Q: What does PBE give for InGaBP3 (Cm)?
A: The mass density is 4.188 g/cm3, the nearest-neighbor distance averaged over all atoms is 2.207 angstrom, the a-axis length is 20.22 angstrom, the b-axis lattice constant is 3.713 angstrom, the lattice constant c is 6.091 angstrom and the lattice angle β of the conventional cell is 90.13 degrees.

Q: What does LAK give for PbGe (P6_3mc, #186)?
A: The mean atomic volume is 34.6 Å3/atom.

Task: estimate the PBE result for an ultrathin sheet of HfZrSe2Te2 (under an in-plane biaxial strain of +2.4%).
Answer: CBM depth below vacuum 4.80 eV

Q: What does PBEsol give for IrPt3Si4 (Pm, #6)?
A: The DOS near EF (about ±0.2 eV) is 0.228 states/eV per atom.

Q: What does PBEsol give for In2AlBP4 (Cm)?
A: The mean atomic volume is 20.1 Å3/atom.

Task: estimate the LDA result for MnPBr (Pca21) (spins ferromagnetic).
Answer: calculated Eg 0.00 eV

Task: estimate the MACE-MPA-0 (machine-learned potential) result for gamma-titanium monohydride (P4_2/mmc, #131) ((001) plane strained biaxially by +1.2%) (remark: without LO-TO splitting).
Answer: highest optical phonon frequency at Γ 1415 cm⁻¹

Task: estimate the r²SCAN result for Co3Zn2O8 (P6_3mc, #186) ((0001) plane strained biaxially by +0.5%).
Answer: total magnetic moment per atom 0.23 Bohr magnetons per atom

Task: estimate the r²SCAN result for Mg2LaTaO6 (P4/mmm, #123).
Answer: calculated Eg 0.00 eV

Task: estimate the PBEsol result for WRuO4 (P-42_1m, #113) (+3% biaxial strain in (001), no Poisson relaxation) (remark: doubtful).
Answer: strain energy 36.84 meV/atom

Q: What does PBE give for SrZrPd4Si4 (P4mm, #99)?
A: The heat of formation is -0.70 eV/atom.

Q: What does WC give for ordered W0.5Mo0.5O3 (P2_1/m, #11)?
A: The average electron effective mass is 0.49 m0.

Task: estimate the PBE result for NbW3CrN5 (P3m1, #156) ((0001) plane strained biaxially by -1%).
Answer: strain component in the direction normal to (0001) 0.545 %

Task: estimate the r2SCAN+D3(BJ) result for ordered GaSe0.625S0.375 (P3m1, #156) ((0001) plane strained biaxially by +1%).
Answer: mean atomic volume 23.8 Å3/atom

Q: What does GFN1-xTB (tight binding) give for rock-salt lead monoselenide (Fm-3m, #225)?
A: The mean atomic volume is 26.0 Å3/atom.
In experiments on PbSe (Fm-3m), the volume is 28.45 Å³/atom (120 K, diffraction).

Task: estimate the r2SCAN+rVV10 result for ZrMoS4 (P-6m2, #187).
Answer: C44 8.16 GPa and ν_VRH 0.287

Q: What does PET-OMat-S (machine-learned potential) give for zinc-blende CdS (F-43m)?
A: The mean atomic volume is 26.1 Å3/atom.
In the lab, it shows a volume of 24.81 Å³/atom (diffraction).

Task: estimate the PBE result for Li2TaNbO6 (R-3, #148) (+3.6% biaxial strain in (0001), no Poisson relaxation).
Answer: strain energy 23.24 meV/atom and mean in-plane stress σ∥ (positive = tensile) 8.972 GPa

Q: What does PBEsol give for KTaO3 (potassium metatantalate) (Pm-3m, #221) (remark: doubtful)?
A: The harmonic average of the effective mass of holes over crystal directions is 1.432 m0.

Q: What does PBE give for Ta2NbWO8 (C2/m, #12) ((001) plane strained biaxially by +2.4%)?
A: The a-axis length is 10.20 angstrom, the b-axis lattice constant is 5.834 angstrom, the lattice constant c is 4.831 angstrom, the mass density is 8.859 g/cm3, the nearest-neighbor distance averaged over all atoms is 2.029 angstrom and the minimum first-shell distance around Nb is 2.049 angstrom.

Q: What does PET-OMat-S (machine-learned potential) give for Ga5InAs6 (P3m1, #156)?
A: The heat of formation is -0.30 eV/atom.

Q: What does HSEsol give for chalcopyrite copper aluminium ditelluride?
A: The calculated Eg is 2.17 eV.
As measured, CuAlTe2 (I-42d) has a band gap of 2.06 eV (chalcopyrite, 300 K).

Task: estimate the PBE result for VMoC (P3m1, #156).
Answer: heat of formation -0.37 eV/atom

Q: What does optB88-vdW give for HfV3N4 (P4/mmm, #123)?
A: The DOS near EF (about ±0.2 eV) is 0.838 states/eV per atom.

Task: estimate the revPBE result for SnGe2SeTe2 (Imm2, #44) ((001) plane strained biaxially by +3.6%) (remark: doubtful: the gap is so narrow that the bands may be crossed or inverted).
Answer: calculated minimum direct energy gap 0.063 eV

Q: What does mBJ give for Cs2AgInCl6 double perovskite (Fm-3m) (-2% uniaxial strain along [111]) (remark: doubtful)?
A: The harmonic average of the effective mass of holes over crystal directions is 0.931 m0.

Task: estimate the EAM (force field) result for TiMo (Cmmm) (-2.4% uniaxial strain along [010]) (remark: doubtful: it relaxed to a cell whose proportions differ from the given one's by over 8%).
Answer: mean atomic volume 16.3 Å3/atom

Q: What does PBE give for LuAlO3 (lutetium orthoaluminate) (C2/m, #12) (at p = 4 GPa)?
A: The distance from O to its farthest first-shell neighbor is 2.381 angstrom and the volume change is -2.800 %.

Task: estimate the PET-OMat-S (machine-learned potential) result for AuCd (P6_3/mmc, #194) (remark: without LO-TO splitting).
Answer: highest optical phonon frequency at Γ 155 cm⁻¹

Task: estimate the HSE06@PBE result for TaNbO5 (C2/m, #12).
Answer: calculated minimum direct energy gap 3.711 eV

Q: What does PBE give for D019 V3Sn (P63/mmc)?
A: The DOS near EF (about ±0.2 eV) is 1.294 states/eV per atom.

Q: What does PBEsol give for Na2TaNbO6 (R3, #146)?
A: The compression modulus is 128 GPa.